With HSE06, we obtain for CsRbGeCl6 [F-43m] a calculated bandgap energy of 3.4 eV.
Calculations on V2P2O7 [C2/c] with a learned potential, at 300 K with vibrations, on a structure that the potential relaxed and DFT didn't yield a volume at 300 K from a machine-learned potential including vibrational effects of 11.11 Å³/atom.
With derived from displacements and Berry phases for the dielectric response (r2SCAN), we obtain for TiNbVO6 [P2_1] an average frequency of the IR-active modes of 88 cm^-1.
Calculations on nitratine (NaNO3) with Meep, on r2SCAN with the gap of HSE06 yield a wire-grid polarizer extinction ratio at 193 nm of 5.6 dB and a transmission of the wire grid at 193 nm of 70 %.
Calculations on TlCu2SbS4 [C222_1] with r²SCAN yield a κ-weighted median phonon MFP (r2SCAN, BTE, 300 K) of 2.9 nm, a direction-averaged phonon thermal conductivity of the isotopically pure crystal at 300 K from the Boltzmann transport equation with r2SCAN of 0.71 W/(m K) and a 4ph scattering rate Γ_4ph normalised by the total rate for heat-carrying modes at 300 K (BTE with r2SCAN force constants) of 27.4 %.
Calculations on a LiPdAg6(100) slab [Fm-3m] with r²SCAN yield a surface energy σ of 1.0 J m-2.
Calculations on Sc4O5 [I4/m] with r²SCAN yield a bulk modulus B0 of 171 GPa.
With PBEsol, we obtain for MgW6O12 [R3] a G-modulus of 66 GPa and an E of 168 GPa.
With r2SCAN+rVV10, we obtain for Na2ScIn3Te6 [P-3m1] a net spin moment of 0.0 Bohr magnetons per atom.
Calculations on Ti4ReN2 [I4/mmm] with r²SCAN yield a formation enthalpy of -1.3 eV per atom.
Calculations on α-MgAgSb (start: r²SCAN) with G₀W₀@r2SCAN yield a G0W0-corrected r2SCAN minimum direct band gap of 0.75 eV and a difference between the direct and fundamental band gaps (G0W0 from r2SCAN) of 0.43 eV.
With r2SCAN, at 300 K with vibrations, we obtain for CaO a V(300 K) from r2SCAN with phonon contributions of 13.98 Å³/atom. In experiments on it, the volume is 13.91 Å³/atom (diffraction).